{"compound": "alpha-SnS", "space_group": "Pnma", "system": "+2.4% biaxial strain in the (010) plane", "method": "r2SCAN meta-GGA", "remark": "without LO-TO splitting", "maximum zone-center phonon frequency (no LO-TO splitting) [cm-1]": 296}
{"compound": "ZrVCr4", "space_group": "F-43m", "method": "DFT-LDA", "V/N [A^3/atom]": 13.0}
{"compound": "Au2AgGa intermetallic", "space_group": "No. 123", "method": "r2SCAN+rVV10", "density of states within about 0.2 eV of the Fermi energy [states/eV per atom]": 0.334, "mean Fermi speed [10⁵ m/s]": 10.41, "polarization-averaged intraband plasma energy [eV]": 8.317, "ωp (basal plane) [eV]": 8.613, "unscreened plasma frequency along c [eV]": 7.692, "(ρλ)_avg over directions [10⁻¹⁶ Ω m²]": 8.584}
{"compound": "NbRuCo2", "space_group": "P4/mmm", "system": "+1.5% shear strain between [001] and [110]", "method": "DFT (PBEsol)", "density of states within about 0.2 eV of the Fermi energy [states/eV per atom]": 1.028, "mean Fermi speed [10⁵ m/s]": 3.327, "ΔE vs. the undeformed cell [meV per atom]": 1.582, "τ [GPa]": 2.736}
{"compound": "lithium scandium oxide", "space_group": "No. 122", "method": "r2SCAN+D3(BJ)", "remark": "without LO-TO splitting", "maximum zone-center phonon frequency (no LO-TO splitting) [cm-1]": 665}
{"compound": "rock-salt zirconium(IV) carbide", "system": "-2% uniaxial strain parallel to [111]", "method": "CHGNet 0.3.0 (machine-learned potential)", "V/N [A^3/atom]": 13.1, "experiment": "unstrained ZrC (Fm-3m): volume 12.98 Å³/atom (298 K, diffraction)"}
{"compound": "ScRuGa intermetallic", "space_group": "No. 189", "method": "PET-OMat-S (machine-learned potential)", "remark": "without LO-TO splitting", "maximum zone-center phonon frequency (no LO-TO splitting) [cm-1]": 295}
{"compound": "Cu2CrAlO4", "space_group": "C2/m", "method": "DFT (PBEsol)", "me* [m_e]": 1.14}
{"compound": "barium silver silicide BaAgSi", "space_group": "No. 194", "method": "DFT-LDA", "density of states within about 0.2 eV of the Fermi energy [states/eV per atom]": 0.834}
{"compound": "RaSrSTe", "space_group": "R3m", "method": "optPBE-vdW", "direction-averaged hole mass mh (harmonic mean) [m_e]": 0.499}
{"compound": "zinc scandium oxide ZnSc2O", "space_group": "No. 160", "method": "DFT (PBEsol)", "V/N [A^3/atom]": 15.0}
{"compound": "Zr2Cu4ZnAl intermetallic", "space_group": "No. 164", "method": "HSE06 hybrid DFT", "calculated band gap [eV]": 0.00}
{"compound": "rubidium lithium tin chloride RbLiSnCl6", "space_group": "No. 149", "system": "pressure: 2 GPa", "method": "r2SCAN meta-GGA", "calculated band gap [eV]": 3.62}
{"compound": "Sr2GeSe4", "space_group": "No. 11", "method": "RS-DDH", "calculated smallest direct gap [eV]": 2.651, "experiment": "Sr2GeSe4 (Ama2): band gap 2.0 eV (optical)"}
{"compound": "titanium monoarsenide", "space_group": "No. 187", "system": "biaxial ε∥ = -3%, (0001) plane", "method": "LDA+SOC", "total magnetic moment per atom [μ_B/atom]": 0.20}
{"compound": "ZnPt2In intermetallic", "space_group": "No. 25", "method": "PET-OMat-S (machine-learned potential)", "E_f [eV/atom]": -0.42}
{"compound": "gadolinium iridium silicide GdIrSi3", "space_group": "No. 107", "method": "r2SCAN meta-GGA", "remark": "without LO-TO splitting", "maximum zone-center phonon frequency (no LO-TO splitting) [cm-1]": 416}
{"compound": "CaPtSiGe2", "space_group": "No. 107", "system": "biaxially strained by +2.4% in the (110) plane, cell otherwise fixed", "method": "HSE06 hybrid DFT", "density of states within about 0.2 eV of the Fermi energy [states/eV per atom]": 0.273, "ΔE vs. the undeformed cell [meV per atom]": 14.55, "⟨σ∥⟩ (tension positive) [GPa]": 4.853}
{"compound": "ordered Ta0.25Nb0.75Mo", "space_group": "No. 47", "method": "DFT (PBEsol)", "density of states within about 0.2 eV of the Fermi energy [states/eV per atom]": 0.593}
{"compound": "TiAg3 intermetallic", "space_group": "No. 194", "method": "EAM (force field)", "single-crystal elastic constant C44 [GPa]": 25.82, "ω_max(Γ) of the simulation cell [cm-1]": 218.0, "ΔH_mix from the P63/mmc end members Ti and Ag [meV per atom]": 15.06, "Poisson's ratio (Voigt–Reuss–Hill average)": 0.366, "speed of sound (longitudinal, polycrystalline) [km/s]": 4.147, "vt (polycrystal) [km/s]": 1.904}
{"compound": "rubidium rhodium selenide RbRhSe2", "space_group": "No. 166", "method": "revTPSS", "V/N [A^3/atom]": 24.0}
{"compound": "Ba2AlNbO6", "space_group": "Fm-3m", "system": "on the lattice of Ba2AlBiO6", "method": "TASK", "calculated band gap [eV]": 3.92}
{"compound": "Ca2Pd4SiGeSb2", "space_group": "Amm2", "system": "on the lattice of Ca2Pd4SiGeAs2", "method": "SevenNet-0 (machine-learned potential)", "frequency of the lowest Γ-point optical mode (negative values denote imaginary frequencies) [cm-1]": -45.23}
{"compound": "strontium yttrium silicide SrYSi", "space_group": "No. 129", "method": "HISS+SOC", "density of states within about 0.2 eV of the Fermi energy [states/eV per atom]": 0.835}